First-principles data

[r2SCAN+rVV10] α-In2Se3-type GaInSe2Te monolayer, atomic planes Se/Ga/Te/In/Se from bottom to top, fixed-cell uniform reversal beginning at 4-fold metal down, 6-fold up, s measured as path length over all atoms, polar form with bottom 4-fold metal (remark: not checked against measurements; rough, as the gap is nearly or fully closed; the gap closes away from the polar form, so it's sensitive to the k-mesh): energy change from the starting configuration at s = 0.34 Å = 3.0 meV per 5-atom cell, energy change from the starting configuration at s = 0.68 Å = 12.5 meV per 5-atom cell, energy change from the starting configuration at s = 1.02 Å = 30.8 meV per 5-atom cell, energy change from the starting configuration at s = 1.36 Å = 57.2 meV per 5-atom cell, energy change from the starting configuration at s = 1.69 Å = 86.4 meV per 5-atom cell, energy change from the starting configuration at s = 2.04 Å = 114.7 meV per 5-atom cell
[rev-vdW-DF2] Ni in place of one Ti atom 4.2 Å below the Si-terminated C49-TiSi2(021) surface, axes a < c < b (remark: this method missed its lab check on pure metals; the real surface would probably be partly covered by its own adatoms): ΔE_subst with ferromagnetic Ni(s) as source and Ti(s) as sink = 2.54 eV, E_segr from a like site at 4.5 Å depth to this site (negative if exothermic) = 0.07 eV
[RPBE at r2SCAN's lattice] gallium(III) nitride, Na_Ga, defect charge +1, point group C3v (remark: the ground state's spin is unsure): interatomic distance d_Na–N from the defect Na, averaged over 4 adjacent N atoms = 2.208 angstrom
[RPBE//rev-vdW-DF2] the reaction W(CH3)* → W* + CH3* on Si-terminated tetragonal WSi2(112) precovered with 14.5 Si per nm², 1.24 nm² cell (remark: the surface itself rearranges; the search may have missed a lower arrangement of the layer): energy barrier for the surface reaction from the adsorbed initial state = 0.85 eV
[r²SCAN] tetragonal (P42/nmc) HfO2 with Sn on 6.25% of the cation sites, clamped to the polar phase's (111) plane at +2% biaxial strain, in its own lowest orientation, one quasi-random Hf30Sn2O64 cell (remark: the same calculation in r2SCAN+rVV10 missed its lab check; the tetragonal cell is distorted, and is tetragonal only on average): energy difference from the polar Pca2_1 film, E − E_film(Pca2_1) = 42.4 meV per formula unit
[PBEsol + defect scattering theory] Al3Ir (P63/mmc), interstitial O next to a vacancy of Al, vacancy on the 2b Al site (remark: not checked against measurements; the lattice has imaginary phonons in one or more functionals; may not be converged with the cell's size; less reliable, as a host atom has left its site; may depend on the cell's size): orientationally averaged specific residual resistivity (dilute limit) = 33.4 μΩ cm per at.%
[RPBE] wolfram (Im-3m), ordered As-for-W substitution (1 per 16 W sites), neutral W15As supercell, space group Pm-3m: lattice constant a_avg expressed for the parent unit cell = 3.191 angstrom
[DD-PBE0] hydrogen interstitial (H_i) in amorphous In-Ge oxide with In:Ge = 5:1, site mean (remark: a learned potential made the glass; not checked against measurements; leaves out levels buried in the valence band, so may be too shallow; some of its traps are shallow in r2SCAN, and may ionise in a larger cell): ε_KS − ε_CBM for the occupied defect state, charge -1, hydroxyl with two trapped electrons beside it = -1.71 eV
[HSE] an O vacancy near the interface of nitrided SiO2 on 4H-SiC(11-20), 2.6 Å into the amorphous SiO2 from interface 1, at a site bonded to 2 Si (remark: one site in one model; a charge may be bound only by the small cell; this method missed its lab check): isotropic 29Si hyperfine splitting constant of the atom bearing the most spin density, in the +1 charge state = -1415.0 MHz
[PBEsol on HSE06 geometries] alpha-quartz SiO2 (P3221), Zr on Si's site next to interstitial Cu, charge 0, spin 1/2, about C1 symmetry, nucleus: Zr with 4 O at 1.93 to 2.00 Å and 1 Cu at 2.61 Å, part of the defect, 2.61 Å from the atom with the most spin (remark: not checked against measurements; this charge is never the stable one): ⁹¹Zr quadrupole coupling constant C_Q = 29.1 MHz
[r²SCAN] amorphous Ga-Zn oxide (Ga:Zn = 1:1), Zn atom (neighbours O at 1.97, 2.00 and 2.06 Å; H at 1.58 Å; nearest metal Zn at 2.78 Å; 1.58 Å from the defect) at an O vacancy holding one H (charge +1; as H on metal; the missing O was bonded to 1 Ga and 2 Zn; nearest metals Zn at 1.6 Å, Zn at 1.9 Å, Ga at 2.8 Å, Ga at 3.2 Å and Ga at 3.4 Å) (remark: such values missed their lab check; a learned potential made the glass; includes a lasting rearrangement of the glass): ⁶⁷Zn NMR quadrupolar coupling parameter C_Q = -22.1 MHz, EFG asymmetry parameter η = 0.74
[HSE] O vacancy with added H and NH2 near the interface of SiO2 on Si(001) (model 2), in the silicon, 0.8 Å away from interface 1 (remark: one site in one model; a lower structure may be missing; not checked against measurements): passivation reaction energy (negative = exothermic) with H2 and N2 molecules as reservoirs, E_F at mid-gap of Si = -0.70 eV, passivation reaction energy (negative if exothermic) from NH3 (Fermi level at mid-gap of Si) = 0.41 eV
[r2SCAN+rVV10 on rescaled r2SCAN geometries] titanium silicocarbide (P6_3/mmc), O_i, alternative low-energy configuration, O coordinated to 3 Si and 2 Ti, 1.77 Å from the closest Si site of the defect-free lattice (remark: not checked against measurements; the lowest interstitial has a host atom off its site, which may take a high barrier to reach): site energy relative to the r2SCAN minimum, O surrounded by 6 Ti with displaced host C, ZPE-uncorrected = 0.03 eV
[HSE06 ΔSCF on r2SCAN geometries] cuprite (dicopper oxide), Zn_Cu–V_O, charge -1, atom: Zn with 1 O at 2.01 Å and 2 Cu at 2.44 to 2.58 Å, part of the defect (remark: such values missed their lab check, which had only other elements): Zn 2p XPS chemical shift vs. Zn on the Cu site (q = +1) = -2.56 eV
[PBEsol on HSE06 geometries] 4H-carborundum (P6_3mc), complex of a Mg substitutional on Si and a vanadium substitutional on Si, 4H polytype, charge -2, spin 1/2, on the quasi-cubic site of Si and the quasi-cubic site of Si, about C1 symmetry, nucleus: Si with 4 C at 1.85 to 1.89 Å, 3.1 Å from the atom with the most spin: integrated spin magnetization in the atom's Voronoi volume = 0.011 electrons
[PBEsol ΔSCF on HSE06 geometries] HfO2/SiO2 on s-Si0.75Ge0.25(001) (pseudomorphic to Si), Si atom (bonded to 3 Si at 2.35 to 2.41 Å; 2.2 Å from the defect's centre; 7.3 Å into the Si0.75Ge0.25 from the Si0.75Ge0.25/SiO2 interface at the channel's lower face) at a Si vacancy (charge -1; spin moment 1 μB; 7.3 Å into the Si0.75Ge0.25 from the Si0.75Ge0.25/SiO2 interface at the channel's upper face) in a stack (remark: atoms' shifts narrowly missed their lab check; one small model of the interface; the alloy is an ordered stand-in; includes a move of the unpaired electrons, which photoemission may not show; the frozen core made Si's shifts 12% too large in test molecules): total Si 2p BE shift minus its initial-state part (ref. mean line inside defect-free Si0.75Ge0.25) = -0.48 eV
[r²SCAN] scandium mononitride (Fm-3m): unit-cell parameter a = 4.497 angstrom [expt.: a = 4.5 Å (rock salt)]
[r²SCAN] BP (F-43m) with 6.25% of the B atoms replaced by Be (2.7×10²¹ cm⁻³), without spin-orbit coupling, periodic arrangement of neutral dopant atoms, undoped bulk r2SCAN cell dimensions (remark: the same calculation in HSE06 missed its lab check): calculated change in the gap between the host-like VBM and CBM on doping = -0.090 eV
[GGA-PBEsol] vacancy-compensated Er-doped ZrO2 in the antipolar Pbca structure, 6.25% Er on cation sites, 1.56% V_O on O sites, Zr30Er2O63 SQS supercell, one configuration, matched to the polar phase's (001) plane at +2% biaxial strain, own lowest-energy orientation (remark: not checked against measurements): energy difference from the polar Pca2_1 film, E − E_film(Pca2_1) = -16.2 meV per formula unit
[CCSD(T)//ωB97X-D3(BJ)] gas-phase oxygen atom transfer reaction RuCl2(CO)2 + N2O → RuOCl2(CO)2 + N2 (remark: the same calculation in ωB97M-V missed its lab check on activation energies; a far lower saddle may exist; its basis overbinds saddles with such heavy atoms, so the barrier is probably too low): singlet TS enthalpy relative to isolated reactants (T = 298 K) = 58.9 kJ/mol
[rev-vdW-DF2//r2SCAN+rVV10] amorphous Si3N4 surface terminated with 4.3 NH2 and 4.3 NH per nm², etch step (*N)2(*NH)SiF + HF(g) + NH3(g) → (*N)(*NH)SiF2 + *NH + NH3(g) (HF breaking the Si-N back bond (to *N), with NH3 as the proton's relay), Si site, starting coordination 1 F (1.61 Å) + 3 N (1.70, 1.78, 1.82 Å), rupture of the 1.78 Å bond, lateral cell area 1.16 nm² (remark: r2SCAN+rVV10 missed its lab check on barriers; a higher saddle may lie on the way; its edge-sharing tetrahedra may be unusually reactive; one patch of a glass that a learned potential made; one site of one small amorphous model; other bonds change too; the saddle covers only part of the step; the surface is metastable, as it has a lower form): E_a from an intermediate = 2.21 eV, E_TS (relative to separated reactants) = -0.23 eV, reverse activation barrier measured from an intermediate state = 1.61 eV
[RPBE//rev-vdW-DF2] OCHCC(O)O adsorbed on Ir(100) (remark: the same calculation in rev-vdW-DF2 missed its lab check): ΔE_form with H2O, CH4 and H2 gases as the energy reference = 5.57 eV
[RPBE] lateral Zr diffusion within the coincidence-lattice interface of Cu(111) on N-terminated TiN(111), near-coincidence 4:3 cell, rotated through 30°, TiN layer under -2.4% and -2.4% in-plane strain (remark: the same calculation in r2SCAN missed its lab check; an idealized interface; may depend on the cell's width): relative stability of the Zr interstitial/interstitialcy (energy above the lowest-energy Zr state there) = 2.32 eV
[r2SCAN+rVV10] acetylacetone (enol) adsorbed on fluorinated α-Al2O3(0001), with 5.1 terminal F and 5.1 bridging F per nm², molecular adsorption, coverage 0.73 nm⁻² (remark: not checked against measurements; a bond of the surface opens): electronic adsorption energy ΔE_ads, exothermic negative = -1.89 eV